Computed values

Sc₅Ga₃ in P6₃/mcm
functional: PBE
total magnetic moment per atom: 0.00 μ_B/atom

Hg3AsS4Br in P63mc
functional: HSE06, corrected for spin-orbit coupling
calculated electronic band gap: 2.52 eV
experimental value: optical gap = 2.43 eV (taken as an indirect gap, at room temperature, from a Tauc plot of absorption, on a single crystal)

ζ-Fe2N-type V₂C
functional: r²SCAN+D4
length of lattice vector a: 4.501 Å
unit-cell edge length b: 5.725 Å
lattice constant c: 4.992 Å
experimental value: a = 4.567, b = 5.744, c = 5.026 Å (diffraction, on the paper's own axes)

Tl3AsSe3 in R3m
functional: r²SCAN0
length of lattice vector a: 10.046 Å
lattice constant c: 7.248 Å
experimental value: a = 9.8, c = 7.08 Å

SmScO₃ in Pnma
functional: RPBE
second-order elastic constant C33: 264 GPa
second-order elastic constant C44: 77.1 GPa
second-order elastic constant C66: 93.6 GPa

antifluorite Mg2Ge in Fm-3m, on the r2SCAN structure
functional: r²SCAN with independent particles and G0W0's gap
remark: at long wavelengths
refractive index: 3.54
birefringence magnitude: 0.000
experimental value: refractive index = 3.9 (at 550 nm, approximate value)

rock salt InTe
functional: vdW-DF3-opt2
remark: the same as its TO mode, since it is a metal in this method
ω_LO(q → 0): 86.3 1/cm

CdCl₂ in R3̄m
functional: rev-vdW-DF2
E_f: -1.24 eV per atom
experimental value: formation enthalpy = -391.5 kJ/mol (298 K)

B11 TiAu, based on the r2SCAN crystal structure
functional: RPA
remark: from hcp Ti
E_f: -0.44 eV per atom

Zn₃As₂ in P4₂/nmc
functional: LDA
E_f: -0.09 eV per atom
experimental value: formation enthalpy = -136 kJ/mol, or -0.282 eV/atom

Cr₃Ir in Pm3̄n
functional: PBE
remark: in its own antiferromagnetic order
total magnetic moment per atom: 0.00 μ_B/atom

wolframite-type FeWO₄
functional: vdW-DF3-opt2
atomic volume: 10.9 Å3/atom
experimental value: volume = 11.26 Å³/atom (diffraction)

ZnAl₂O₄ spinel
functional: r2SCAN
remark: the highest of several
ω_LO(q → 0): 830 1/cm

beta-Ga2O3 in C2/m
functional: LDA
electronic contribution to the dielectric constant: 4.08
experimental value: electronic permittivity = 3.7 (square of refractive index)

ZnIn2Te4 in I-4
functional: BEEF-vdW
atomic volume: 35.9 Å3/atom

MgFe₂O₄ in Imma
functional: LAK
calculated electronic band gap: 1.18 eV

KSb in P2₁/c
functional: r²SCAN+rVV10
atomic volume: 37.5 Å3/atom
experimental value: volume = 37.95 Å³/atom (diffraction)

FeTe₂O₅Br in P2₁/c
functional: r2SCAN
energy required to separate the solid into free neutral atoms: 3.90 eV per atom

ZrGeTe₄ in Cmc2₁
functional: revPBE+D3
E_f: -0.53 eV per atom

beta-SiC
functional: B3LYP
ω_TO(Γ): 793 1/cm
experimental value: zone-centre TO phonon = 796 cm⁻¹ (3C, bulk value)

alpha-TiPd
functional: rVV10
length of lattice vector a: 4.620 Å
unit-cell edge length b: 2.818 Å
lattice constant c: 4.912 Å
experimental value: a = 4.55 Å (powder, X-ray diffraction, on the paper's own axes)

BiCu₃S₃ in P2₁2₁2₁
functional: vdW-DF2
remark: it relaxed far from the starting structure
E_f: -0.32 eV per atom
experimental value: formation enthalpy = -210 kJ/mol, or -0.311 eV per atom (at 298 K, by electromotive force measurements)

Na3WO4Cl in P4/nmm, on the r2SCAN structure
functional: DD-RSH-CAM with spin-orbit coupling
calculated minimum direct band gap: 8.94 eV

spinel CdIn₂O₄ in Fd3̄m
functional: rVV10
E_f: -1.59 eV per atom